First-principles data

GaIn3Se2S2 [Cm] (pressure: 6 GPa) was studied in HSE06+D3(BJ), where its V/N equals 20.4 A^3/atom. ZnGaAlSeS2Te [P1] was studied in vdW-DF3-opt2, where its V/N equals 24.0 A^3/atom. ZnN6 [C2] (-1.6% (001) biaxial strain) was studied in PET-OMat-S (machine-learned potential), where its V/N equals 15.1 A^3/atom. VSbO5 [C2/c] was studied in LDA+U, where its V/N equals 14.2 A^3/atom. Ni2CaMgP2 [P-3m1] was studied in r2SCAN, where its V/N equals 15.2 A^3/atom. InSe [I4/mcm] was studied in PBEsol, where its V/N equals 26.4 A^3/atom. PbGe5 [P6_3mc] was studied in PBEsol, where its V/N equals 25.5 A^3/atom. Within MACE-MPA-0 (machine-learned potential), Al6Pd4RuCo [I4/mmm] is found to have a V/N of 13.8 A^3/atom. GeTe2 [P-3m1] was studied in SevenNet-l3i5 (machine-learned potential), where its V/N equals 27.9 A^3/atom. InAuTi [F-43m] was studied in r2SCAN, where its V/N equals 20.8 A^3/atom. Within HSE06+D3, CO2 [P4_2/mnm] (pressure: 2 GPa) is found to have a V/N of 12.9 A^3/atom. In the lab, CO2 (Pa-3) at ambient pressure shows a volume of 14.82 Å³/atom (150 K, diffraction). MgScNO [P4/mmm] was studied in OFR2, where its V/N equals 10.5 A^3/atom. Sn2GeSi5 [P3m1] (-0.8% biaxial strain in the (0001) plane) was studied in r2SCAN, where its V/N equals 23.6 A^3/atom. Within WC, CaSrS2 [P4/mmm] (-1.5% (001) biaxial strain) is found to have a V/N of 24.1 A^3/atom. Hf2AlSi2 [Immm] (+1.6% biaxial strain in the (010) plane) was studied in HSE06, where its V/N equals 16.9 A^3/atom. Within r2SCAN, Sc2NiZn [Fm-3m] is found to have a V/N of 17.0 A^3/atom.